Calculations on GaBAsSb in Pmm2 with OFR2 yield a volume of 20.4 Å³/atom. With PET-OMat-S (machine-learned potential), we obtain for Ta2Nb2Mn in #69 a volume of 16.7 Å³/atom. Calculations on Pb2GeSn in #25 with HISS yield a volume of 34.2 Å³/atom. With DFT (LDA), we obtain for SrCuAg in P-6m2 a volume of 22.2 Å³/atom. With MS1, we obtain for La2Br4ICl in #38 a volume of 36.0 Å³/atom. Calculations on AgAlTe2O8 in #12 with MACE-MPA-0 (machine-learned potential) yield a volume of 15.7 Å³/atom. Calculations on Ba2LaRuO6 in #148 with DFT (LDA) (remark: not the ground state) yield a volume of 14.9 Å³/atom. As measured, Ba2LaRuO6 (P-1) has a volume of 15.59 Å³/atom (diffraction). Calculations on Sn3GeSi10 in #160 with DFT-PBEsol yield a volume of 23.0 Å³/atom. With DFT-HSE06, we obtain for Cs4TeSeS4 in #8 a volume of 37.4 Å³/atom. Calculations on α-Sn in #227 with PET-OMAD-S (machine-learned potential) yield a volume of 34.8 Å³/atom. When it is measured, the volume is 34.19 Å³/atom (diffraction). Calculations on CoNi3Pt2 in #156 with DFT-PBEsol yield a volume of 12.3 Å³/atom. With rVV10, we obtain for TiZr3SSe7 in #156 ((0001) biaxial strain, ε = -0.5%) a volume of 24.6 Å³/atom.